With LDA, we obtain for GeSc2Se2Te2 [Imm2] (remark: doubtful: it includes the strain energy of another functional's geometry) an energy of formation of -0.99 eV/atom. Calculations on MnP-type PdSi (100) (5.6 Å thick layer) with GGA-PBE yield a work function of 4.90 eV. Calculations on N substituting for S in HfZrGe2S8 [P422] (6.25% N) with GGA-PBEsol yield a lattice constant a of 6.292 Å, a lattice constant c of 5.508 Å, a mean distance from the doped site to its nearest neighbour of 1.883 Å and a change in volume per atom of -2.736 %. Calculations on CdO [P4_2/mnm] with GGA-PBEsol yield a volume of 16.8 Å³/atom. Experimentally, CdO (Fm-3m) has a volume of 12.94 Å³/atom (diffraction). With LDA, we obtain for Sn substituting for Al (site 3 of 4) in Al2AsN [Cm] (1 in 16) a density of states within about 0.4 eV of the Fermi level of 0.106 states/eV per atom. With r²SCAN, we obtain for IrRhCu6 [P-6m2] a density of states within about 0.4 eV of the Fermi level of 0.780 states/eV per atom. Calculations on a sheet of HfNbSe4 [P2/m] (1 layer) with PBE+D3(BJ) yield a cleavage energy of 0.54 J/m2. Calculations on ZrWO4 [Pc] with GGA-PBEsol yield an energy of formation of -2.60 eV/atom. Calculations on FeCo2 (0001) [P-3m1] (18.5 Å thick layer) with PET-OMat-S (machine-learned potential) yield a surface energy of 2.12 J/m2. Calculations on neutral antisite copper on the silicon sublattice in kesterite-type Cu2ZnSiSe4 (pure-element reservoirs, 32-atom supercell) with GGA-PBEsol yield a defect formation energy of 1.23 eV. With LDA, we obtain for PdSeO3 [P2_1/m] (remark: doubtful: it includes the strain energy of another functional's geometry) an energy of formation of -0.83 eV/atom. Calculations on L10 CoPt (110) [P4/mmm] (5.7 Å thick layer) with rVV10 yield a work function of 5.33 eV. Calculations on a substitutional tin impurity at the indium site in YInN2 [P4/nmm] (1/8 substitution) with PW91 (remark: doubtful) yield a calculated widest gap near the Fermi level of 0.554 eV. With GGA-PBEsol, we obtain for ordered Si0.5Ge0.5O2 [P6_3] an energy of formation of -2.13 eV/atom. Calculations on Li [Im-3m] with r²SCAN yield a density of states within about 0.4 eV of the Fermi level of 0.448 states/eV per atom, a shear modulus (Hill average) of 4.31 GPa, a Young's modulus (Hill average) of 11.65 GPa, an elastic constant C11 of 14.31 GPa, an elastic constant C12 of 12.66 GPa and an elastic constant C44 of 10.72 GPa. In the lab, it shows a shear modulus of 4.2 GPa (β (bcc, A2)), a Young's modulus of 11.8 GPa, a C11 of 13.42 GPa (bcc, single crystal, 298 K, adiabatic), a C12 of 11.2 GPa (298 K, EBSD-coupled nanoindentation) and a C44 of 8.78 GPa (bcc, single crystal, 298 K). Calculations on ScGaAlN3 [P3m1] with GGA-PBEsol yield a calculated smallest direct gap of 1.962 eV.